Comparing methods with experiment: resistivity at 300 K

Ta2AlC MAX phase (P63/mmc): expt.: 23 μΩ cm (273 K); 25.6 μΩ cm (ceramic) | calculated: the Boltzmann equation for a metal (on r2SCAN's electron-phonon coupling, with PBEsol's spin-orbit correction) 15.99 μΩ cm; PBEsol + SOC 16 μΩ cm; PBEsol 13.1 μΩ cm; r2SCAN 13.39 μΩ cm
HoB12 (Fm-3m): expt.: 15 μΩ cm (298 K); 14.7 μΩ cm (UB12 type, 293 K) | calculated: r2SCAN 9.3 μΩ cm
CaCu5-type EuCu5: expt.: 10 μΩ cm (single crystal, along c, 295 K, current along [0001]) | calculated: PBEsol 11 μΩ cm
YB4 (P4/mbm): expt.: 29 μΩ cm (298 K); 28.5 μΩ cm | calculated: r2SCAN 18.03 μΩ cm